NpBr4 (C2/m): calculated and measured properties

Formation energy. Calculations give -1.59 eV/atom with r²SCAN+rVV10. In the lab it is -183 kcal/mol, or -1.59 eV/atom (formation enthalpy, 298 K) and -773.3 kJ/mol, or -1.603 eV/atom (formation enthalpy, 298.15 K, solution calorimetry in HCl).